formula, symmetry, system, functional, remark, result, observed
perovskite YGaO3, -, -, LAK, -, calculated width of the largest electronic gap close to E_F 5.152 eV; calculated energy of the lowest unoccupied state relative to the highest occupied state 5.152 eV, -
AlAsSe3, C2/m, "neutral Se vacancy (next to 2 Al and 1 As), 30-atom cell", r²SCAN+rVV10, -, calculated width of the largest electronic gap close to E_F 1.040 eV; calculated energy of the lowest unoccupied state relative to the highest occupied state 0.190 eV, -
GeSi7, P-4m2, -, MVS, -, calculated width of the largest electronic gap close to E_F 0.860 eV; calculated energy of the lowest unoccupied state relative to the highest occupied state 0.860 eV, -
Cs3ReO4, Imm2, "Ru_Re, 1 in every 4 substituted", HSE06, -, calculated width of the largest electronic gap close to E_F 2.075 eV; calculated energy of the lowest unoccupied state relative to the highest occupied state 2.075 eV; total magnetization of the cell 1 Bohr magnetons; maximum site-projected spin moment 0.532 Bohr magnetons, -
La5LuO9, P3m1, "neutral V_O (site 1 of 9), 45-site supercell", r²SCAN0, -, calculated width of the largest electronic gap close to E_F 3.892 eV; calculated energy of the lowest unoccupied state relative to the highest occupied state 2.208 eV, -
Sn6SiO8, I-4m2, "Zr_Sn, 1 in every 12 substituted", HSE06, doubtful, calculated width of the largest electronic gap close to E_F 0.794 eV; total magnetization of the cell 0.000 Bohr magnetons, -
MnCl4, C2/c, -, DD-RSH-CAM, -, calculated width of the largest electronic gap close to E_F 1.876 eV; calculated energy of the lowest unoccupied state relative to the highest occupied state 1.876 eV; maximum site-projected spin moment 3.600 Bohr magnetons, -
K3CoN6O12, Fm-3, "neutral O vacancy, 44-atom cell", HSE06, -, calculated width of the largest electronic gap close to E_F 2.744 eV; calculated energy of the lowest unoccupied state relative to the highest occupied state 2.744 eV, -
InAlN2, Pmn21, "neutral In_Al (site 2 of 2), 32-site supercell", DD-RSH-CAM, -, calculated width of the largest electronic gap close to E_F 2.576 eV; calculated energy of the lowest unoccupied state relative to the highest occupied state 2.576 eV, "Al0.5In0.5N (alloy, wurtzite, P63mc): optical gap 2.56 eV (film, sputtered on sapphire, degenerate n-type 10^20-10^21 cm-3, Burstein-Moss shifted)"
MgHgTe2, I-42d, "Ag substituting for Mg, 10% Ag", PBEsol, -, calculated width of the largest electronic gap close to E_F 0.647 eV; calculated energy of the lowest unoccupied state relative to the highest occupied state 0.000 eV, -
ZnGeO3, Pnma, "Mg substituting for Zn, 1 in 8", mBEEF, -, calculated width of the largest electronic gap close to E_F 2.833 eV; calculated energy of the lowest unoccupied state relative to the highest occupied state 2.833 eV, -
NbCoTe2, P3m1, -, vdW-DF2, -, calculated width of the largest electronic gap close to E_F 0.506 eV; calculated energy of the lowest unoccupied state relative to the highest occupied state 0.506 eV, -
KVS2O8, C2/m, -, HSE06, doubtful, calculated width of the largest electronic gap close to E_F 2.823 eV, -
ZrMo2O8, P-3m1, "Au substituting for Mo, 16.7% Au", HSE06+D3(BJ), -, calculated width of the largest electronic gap close to E_F 2.485 eV; calculated energy of the lowest unoccupied state relative to the highest occupied state 1.800 eV; total magnetization of the cell 1 Bohr magnetons; maximum site-projected spin moment 0.779 Bohr magnetons, -
Ga2SiTe, I-42d, -, r2SCAN, -, calculated width of the largest electronic gap close to E_F 1.112 eV; calculated energy of the lowest unoccupied state relative to the highest occupied state 1.112 eV, -
AgH3NBr, P21/m, "Pb_Ag, 1 in every 8 substituted", DD-PBE0, doubtful, calculated width of the largest electronic gap close to E_F 2.150 eV, -
YInSe3, P3m1, -, rVV10, -, calculated width of the largest electronic gap close to E_F 0.596 eV; calculated energy of the lowest unoccupied state relative to the highest occupied state 0.596 eV, -
wolframite-type MgWO4, P2/c, "As substituting for W, 1 in 8", HSEsol, -, calculated width of the largest electronic gap close to E_F 2.958 eV; calculated energy of the lowest unoccupied state relative to the highest occupied state 1.315 eV; total magnetization of the cell 1 Bohr magnetons; maximum site-projected spin moment 0.423 Bohr magnetons, "undoped MgWO4 (wolframite, P2/c): band gap 4.06 eV (direct, optical absorption)"
HgPo, P3121, -, HSE06, -, calculated width of the largest electronic gap close to E_F 0.607 eV; calculated energy of the lowest unoccupied state relative to the highest occupied state 0.607 eV, -
Li2TlAlSe4, I-4, "neutral V_Tl, 40-site supercell", r2SCAN, -, calculated width of the largest electronic gap close to E_F 1.153 eV; calculated energy of the lowest unoccupied state relative to the highest occupied state 0.569 eV, -
K2BaSnI6, R3, "Cs_K (site 1 of 2), 1 in every 6 substituted", HSE06, -, calculated width of the largest electronic gap close to E_F 3.603 eV; calculated energy of the lowest unoccupied state relative to the highest occupied state 3.603 eV, -
wurtz-stannite AgCd2GaS4, -, "Te_S (site 3 of 3), 1 in every 16 substituted", PBEsol, -, calculated width of the largest electronic gap close to E_F 0.930 eV; calculated energy of the lowest unoccupied state relative to the highest occupied state 0.930 eV, "undoped AgCd2GaS4 (orthorhombic, Pmn21): optical gap 2.15 eV (300 K)"
MgHgSe2, P21/m, "neutral Hg_i, 32-site supercell", HSE06, -, calculated width of the largest electronic gap close to E_F 0.799 eV; calculated energy of the lowest unoccupied state relative to the highest occupied state 0.799 eV, -
monoclinic wolframite ScNbO4, -, "Ni_Sc, 1 in every 4 substituted", PBEsol+U, doubtful, calculated width of the largest electronic gap close to E_F 1.384 eV, "undoped ScNbO4 (monoclinic wolframite-type, P2/c): band gap 4.8 eV (powder, UV-vis diffuse reflectance)"
YAgZrS4, Imma, -, SOGGA11-X, -, calculated width of the largest electronic gap close to E_F 3.222 eV; calculated energy of the lowest unoccupied state relative to the highest occupied state 3.222 eV, -
Ag2Ga2STe3, C2, "neutral S-on-Te antisite (site 1 of 2), 32-atom cell", r²SCANh, -, calculated width of the largest electronic gap close to E_F 1.440 eV; calculated energy of the lowest unoccupied state relative to the highest occupied state 1.440 eV, -
B-V2O5, -, "Bi_V, 1 in every 8 substituted", PBEsol, -, calculated width of the largest electronic gap close to E_F 1.261 eV; calculated energy of the lowest unoccupied state relative to the highest occupied state 1.261 eV, undoped V2O5 (Pmmn): band gap 2.34 eV
Cu2SnCl6, R3, "I substituting for Cl (site 2 of 2), 1 in 24", rVV10, -, calculated width of the largest electronic gap close to E_F 2.384 eV; calculated energy of the lowest unoccupied state relative to the highest occupied state 0.307 eV, -
Mg3N2, Ia-3, "Pb substituting for Mg, 1 in 24", r²SCAN+rVV10, -, calculated width of the largest electronic gap close to E_F 0.912 eV; calculated energy of the lowest unoccupied state relative to the highest occupied state 0.912 eV, undoped Mg3N2 (Ia-3): band gap 2.8 eV
Ba2WO5, Pnma, "S substituting for O (site 3 of 4), 1 in 20", HSE06, -, calculated width of the largest electronic gap close to E_F 3.154 eV; calculated energy of the lowest unoccupied state relative to the highest occupied state 3.154 eV, "undoped Ba2WO5 (Pnma): band gap 3.9 eV (powder, UV-vis diffuse reflectance)"
CsCrTe2, R3m, "neutral Te_Cr, 28-site supercell", HISS, -, calculated width of the largest electronic gap close to E_F 0.896 eV; calculated energy of the lowest unoccupied state relative to the highest occupied state 0.000 eV; total magnetization of the cell 19 Bohr magnetons; maximum site-projected spin moment 3.665 Bohr magnetons, -
Ga2SSeTe, Cc, "As_Se, 1 in every 6 substituted", SCAN+rVV10, -, calculated width of the largest electronic gap close to E_F 1.726 eV; calculated energy of the lowest unoccupied state relative to the highest occupied state 0.000 eV, -